Simulation summary

PbMn2O6 (P-31m) / r2SCAN+U / maximum local moment m_max 2.58 μB / ferromagnetic stabilization energy relative to the lowest competing magnetic order 0.0 meV per magnetic atom
NaTiMnH₆ (sodium titanium manganese hydride) (F-43m) / PBE / heat of formation -0.16 eV/atom
Li₃Ag₂F₁₀ (lithium silver fluoride) (Cmm2) / r2SCAN / magnetic moment per atom 0.00 Bohr magnetons per atom
Mn₄FeH (manganese iron hydride) (I4/m) / r2SCAN / V/N 11.5 Å³/atom
BaMnSb2 (P4/nmm) / r2SCAN / calculated VBM–CBM gap 0.00 eV
Be₃BrF₅ (C2) / r2SCAN / heat of formation -3.09 eV/atom
Na2CdO2 (Cc) / HSE06 / calculated minimum direct band gap 1.93 eV / theoretical density 4.25 g/cc
intermetallic Mn₄Pd (I4/mmm) / r2SCAN / heat of formation -0.21 eV/atom
RbCuCoF₇ (rubidium copper cobalt fluoride) (Pc) / r2SCAN+U / maximum local moment m_max 3.08 μB / magnetic polarization J 0.00 T
LiNiFeO₃ (lithium nickel iron oxide) (Pm) / r2SCAN+U / theoretical density 5.21 g/cc
Tl₂Ge(BO₃)₂ (R-3) / r2SCAN+rVV10 / heat of formation -1.95 eV/atom
strontium nickelate (P6₃mc) / PBE / magnetic moment per atom 0.00 Bohr magnetons per atom
Cs₂Rb₇I₉ (cesium rubidium iodide) (Fmmm) / PBE / calculated minimum direct band gap 3.79 eV
ZrMoGe (zirconium molybdenum germanide) (P-62m) / r2SCAN / magnetic moment per atom 0.26 Bohr magnetons per atom
Be₂₄B₄C₁₁ (Imm2) / r2SCAN+rVV10 / magnetic moment per atom 0.00 Bohr magnetons per atom
CrTeI (Pmmn) / PBE / theoretical density 4.89 g/cc / energy relative to the most stable decomposition products -3 meV atom⁻¹ / atomisation energy per atom 2.92 eV/atom / Fermi-level density of states 0.17 per eV per atom
spinel LiTi₂O₄ (Fd-3m) / r2SCAN / magnetic moment per atom 0.08 Bohr magnetons per atom
NaAgF₄ (sodium silver fluoride) (I4/mcm) / PBE / V/N 14.4 Å³/atom; vs measured: volume = 13.50 Å³/atom (diffraction)
MgB2O4 (Ama2) / r2SCAN / high-frequency relative permittivity 2.88 / frequency of the softest optical mode at the Brillouin-zone center 130 cm^-1 / frequency of the highest optical mode at the Γ point (LO–TO splitting included) 1264 cm^-1
U₅As₂S₃ (R-3m) / r2SCAN (remark: the magnetic order is undecided) / maximum local moment m_max 2.49 μB / magnetic polarization J 0.38 T / magnitude of the spin polarization at the Fermi level 9 % / ferromagnetic stabilization energy relative to the lowest competing magnetic order -4 meV per magnetic atom
La₃AcN₂Te₃ (Cm) / r2SCANh / calculated minimum direct band gap 2.08 eV / theoretical density 6.50 g/cc / energy relative to the most stable decomposition products 18 meV atom⁻¹
intermetallic ZrWCo₄Ga₂ (R-3m) / r2SCAN / magnetic moment per atom 0.50 Bohr magnetons per atom
Ag₃Ni₂F₇ (silver nickel fluoride) (Cm) / r2SCAN+U / heat of formation -1.74 eV/atom
intermetallic IrAu₄Zn₅ (P4mm) / r2SCAN / theoretical density 14.29 g/cc / energy relative to the most stable decomposition products 21 meV atom⁻¹ / atomisation energy per atom 3.03 eV/atom / Fermi-level density of states 0.23 per eV per atom